Simulation summary

GaLuO₃ [R3̄] by HSEsol -> computed band gap 5.52 eV
TiRuIrAl [P4mm] by PET-OMat-S (machine-learned potential) -> lowest optical phonon at the zone centre (negative if imaginary) 138.1 cm⁻¹
In3GaSe2S2 [P3m1], -3% biaxial strain in the (0001) plane by PET-OMat-S+D3(BJ) (machine-learned potential) (remark: without LO-TO splitting) -> highest zone-center phonon 312 cm⁻¹
ordered In₀.₇₅Al₀.₂₅P₀.₅As₀.₅ [C2] by DFT (PBEsol) -> formation energy -0.27 eV per atom
wurtzite InN [P63mc] by PBE+D3(BJ) (remark: doubtful) -> shear modulus (Hill average) 51.82 GPa, Young's modulus (Hill average) 136.4 GPa, elastic constant C11 200.6 GPa, elastic constant C12 96.66 GPa, elastic constant C13 78.07 GPa, elastic constant C33 206.3 GPa; vs measured: C12 = 104 GPa (wurtzite, 300 K); InN (P63mc): C11 = 225 GPa (film, grazing-incidence inelastic x-ray scattering), C13 = 108 GPa (film, grazing-incidence inelastic x-ray scattering), C33 = 265 GPa (film, grazing-incidence inelastic x-ray scattering)
In3GaN4 [C2/m], +0.8% biaxial strain in the (001) plane by DFT (PBE) -> computed smallest direct gap 0.903 eV
Fe₂CoPt [Amm2], +3% uniaxial strain along [001], other dimensions held by MACE-MPA-0 (machine-learned potential) -> energy relative to the unstrained cell 9.085 meV/atom, uniaxial stress, positive in tension 7.420 GPa
RuSi (ruthenium monosilicide) [P6₃/mmc], started as wurtzite by PET-OMat-S (machine-learned potential) -> volume 17.1 Å³ per atom
ordered W₀.₅Mo₀.₅O₂ [Cmmm], +1.5% uniaxial strain along [010] by RPBE -> density of states at the Fermi level 0.295 states/eV per atom
MoCo₂B₄ [Immm] by PET-MAD-S 1.6 (machine-learned potential) -> volume 8.0 Å³ per atom; vs measured: volume = 8.34 Å³/atom (diffraction)
ordered Sc₀.₅In₀.₅N [P3m1], -3% biaxial strain in the (0001) plane, other dimensions held by revPBE+D3(BJ)-ATM -> lowest optical phonon at the zone centre (negative if imaginary) 104.8 cm⁻¹, mean electronic relative permittivity 6.556
ordered Hf₀.₅Zr₀.₅O₂ [P4̄m2], -1.2% biaxial strain in the (001) plane by hybrid DFT (HSE06) -> computed band gap 6.00 eV